Calculated properties

Crystal & Space group & Case & Theory & Remark & Result & expt. \\
\hline
rock-salt titanium(III) nitride(001) surface & Fm$\bar{3}$m, no. 225 & 14.7 Å thick layer & DFT-PBEsol & - & density of states within about 0.2 eV of the Fermi level 0.448 states/eV per atom & - \\
Al$_{2}$Zn & P$\bar{3}$m1, no. 164 & biaxially strained by -3% in the (0001) plane ({111} in cubic notation) & DFT-PBEsol & - & density of states within about 0.4 eV of the Fermi level 0.352 states/eV per atom & - \\
In$_{3}$Lu & Pm$\bar{3}$m, no. 221 & point defect Sc$_{Lu}$, site fraction 1/8 & DFT-PBEsol & - & substitution energy 0.06 eV & - \\
Fe$_{2}$HfO$_{6}$Zn & R3, no. 146 & neutral point defect Va$_{Zn}$, 40 atoms per supercell & r2SCAN+rVV10 & - & net spin moment of the cell 2 μB; largest spin moment on one atom 3.821 μB & - \\
cubic caesium iodide(110) surface & - & 9.9 Å thick layer & DFT-PBE & - & electron affinity 1.64 eV & CsI (Pm-3m): electron affinity = 0.1 eV \\
NbRu$_{2}$Ti & Fm$\bar{3}$m, no. 225 & neutral point defect Va$_{Nb}$, vs. pure elements, 32 atoms/cell & DFT-PBEsol & - & formation energy 1.19 eV & - \\
rock-salt lithium bromide(001) surface & - & 8.1 Å thick layer & revPBE+D3(BJ) & - & calculated band gap 5.20 eV & bulk LiBr (Fm-3m): band gap = 7.6 eV \\
HfIn$_{6}$MgO$_{12}$ & C2, no. 5 & - & DFT (LDA) & doubtful: it includes the strain energy of another functional's geometry & formation energy -2.05 eV per atom & - \\
C$_{7}$Ta$_{5}$Zr$_{2}$ & P$\bar{1}$, no. 2 & neutral point defect Va$_{C}$ (site 1 of 4), vs. pure elements, 28 atoms/cell & DFT (r2SCAN) & - & formation energy 1.02 eV & - \\
GeNi$_{2}$Si & P2$_{1}$/m, no. 11 & - & DFT-PBEsol & doubtful: it includes the strain energy of another functional's geometry & formation energy -0.47 eV per atom & - \\
bcc elemental tantalum & - & - & DFT-PBE & - & density of states within about 0.4 eV of the Fermi level 1.310 states/eV per atom & - \\
Co$_{2}$CrSi(110) surface & Fm$\bar{3}$m, no. 225 & 3.9 Å thick layer & optB88-vdW & - & work function 4.56 eV & - \\
S$_{4}$SnTa & P2/m, no. 10 & free-standing 2D crystal, 1L & DFT (LDA) & - & density of states within about 0.2 eV of the Fermi level 0.415 states/eV per atom & - \\
C$_{2}$MoSi & P3m1, no. 156 & point defect B$_{Si}$ (site 2 of 2), site fraction 1/8 & DFT (r2SCAN) & - & density of states within about 0.4 eV of the Fermi level 0.397 states/eV per atom & - \\
Hf$_{2}$SSe$_{3}$ & P3m1, no. 156 & point defect Bi$_{S}$, site fraction 1/4 & DFT-PBEsol & doubtful: it includes the strain energy of another functional's geometry & substitution energy 3.22 eV & - \\
Ga2AsP & Cm & (010) surface, 5.9 Å film & DFT (r2SCAN) & - & electron affinity 4.52 eV & - \\